DFT results

Al4N3P (Amm2) was studied in DFT (r2SCAN), where its volume per atom equals 13 A^3/atom. Within CHGNet 0.3.0 (machine-learned potential), Ruddlesden–Popper bilayer strontium ruthenate (I4/mmm) (applied [110]–[001] shear of +5.4%) is found to have an E_strained − E_unstrained of 4.229 meV per atom and a shear component of the stress tensor of 1.932 GPa. Within hybrid DFT (HSE06), Cu2UP2O10 (C2/m) ((010) in-plane biaxial strain of +1%) is found to have a calculated minimum direct energy gap of 3.952 eV and a maximum local spin moment of 0.788 μB. SnAlFe6C2 (Fm-3m) was studied in hybrid DFT (HSE06), where its calculated energy gap equals 0.0 eV. Within DFT-PBEsol, Ru2TaMg (P4/mmm) is found to have a θD from elastic constants of 389.5 K. In the lab, TaN (P6/mmm) shows a volume of 11.28 Å³/atom (diffraction). Within LAK, delta-tantalum nitride is found to have a volume per atom of 11 A^3/atom. AgBaSi6 (P4/mmm) was studied in SOGGA11, where its volume per atom equals 20 A^3/atom. Within GFN1-xTB (tight binding), GaAl5P4As2 (Cm) (remark: without LO-TO splitting) is found to have a highest Γ-point phonon frequency of 405 cm^-1. Zr2Cu2GeSiSb2 (P-4m2) was studied in DFT-PBEsol, where its lowest zone-center optical phonon frequency (negative if imaginary) equals 71.68 cm^-1. SnLa (Pm-3m) was studied in DFT (r2SCAN), where its near-Fermi-level density of states (DOS, window half-width ≈ 0.2 eV) equals 1.293 states/eV per atom and its average electron speed at the Fermi level equals 4.019 10⁵ m/s. AlCo3 (P4/mmm) was studied in DFT (r2SCAN) (remark: doubtful), where its average electron speed at the Fermi level equals 4.872 10⁵ m/s. Within optB88-vdW, Zn3Ir4Si (I4/mmm) is found to have a calculated energy gap of 0.0 eV. Within TM, Ti2FeIr2PdAl2 (P-4m2) is found to have an E_form of -0.8 eV per atom. Hf3C2Sb (P63/mmc) (+1.5% biaxial strain in the (0001) plane) was studied in WC, where its near-Fermi-level density of states (DOS, window half-width ≈ 0.4 eV) equals 0.365 states/eV per atom. Within HISS, C4H5BrN2O (P-1) (under 1 GPa pressure) is found to have a calculated minimum direct energy gap of 5.457 eV. Within r²SCAN+rVV10, Sn5S7 (P-3m1) ((0001) in-plane biaxial strain of -1.6%) is found to have a near-Fermi-level density of states (DOS, window half-width ≈ 0.4 eV) of 0.353 states/eV per atom and an avg. in-plane stress (+ = tension) of -1.770 GPa. Within r²SCAN+rVV10, Sn2TiS5Se (Cm) (remark: doubtful: it includes the strain energy of another functional's geometry) is found to have an E_form of -0.8 eV per atom. Within G0W0+BSE, cobalt(III) chloride (R-3) is found to have a median photon energy of the optical transitions of 7.995 eV. In the lab, C22H24S2 (P-1) shows a volume of 9.79 Å³/atom (300 K, diffraction). C22H24S2 (P-1) was studied in PET-OMat-S+D3(BJ) (machine-learned potential) (remark: doubtful: it relaxed to a cell whose proportions differ from the given one's by over 8%), where its volume per atom equals 9 A^3/atom. Within rVV10, Sn4CuNi2Co (P3m1) (applied [0001]–[11-20] shear of +3.38%) is found to have a near-Fermi-level density of states (DOS, window half-width ≈ 0.2 eV) of 0.585 states/eV per atom. AlIrRh (Fmmm) (in the unit cell of RhCoAl) was studied in DFT (r2SCAN), where its near-Fermi-level density of states (DOS, window half-width ≈ 0.2 eV) equals 0.593 states/eV per atom. MoRb2OCl5 (I4mm) was studied in MGGAC, where its magnetic moment per atom equals 0.1 μB per atom. Al2LuCNO (R-3m) was studied in MACE-MPA-0+D3(BJ) (machine-learned potential), where its incompressibility equals 189 GPa. Ni5Ge (Cmme) (FM state) was studied in DFT (r2SCAN), where its magnetic moment per atom equals 0.3 μB per atom.